{"compound": "ZrAgF₆", "space_group": "I4/m", "system": "wavelength: 193", "method": "HSE06 with independent particles", "absorption coefficient at 193 nm on HSE06's bands [per μm]": 29.41, "electronic permittivity by independent particles on HSE06's bands": 2.13, "Abbe number on HSE06's bands": 22.5}
{"compound": "terbium disulfide", "space_group": "P2₁/c", "system": "wavelength: 193", "method": "HSE06 with independent particles", "absorption coefficient at 193 nm on HSE06's bands [per μm]": 135.17, "electronic permittivity by independent particles on HSE06's bands": 7.84}
{"compound": "rutile-type manganous fluoride", "system": "wavelength: 193", "method": "HSE06 with independent particles", "absorption coefficient at 193 nm on HSE06's bands [per μm]": 1.77, "electronic permittivity by independent particles on HSE06's bands": 2.18, "Abbe number on HSE06's bands": 71.9, "experiment": "electronic permittivity 2.25 (rutile, single crystal, along c, infrared reflectivity)"}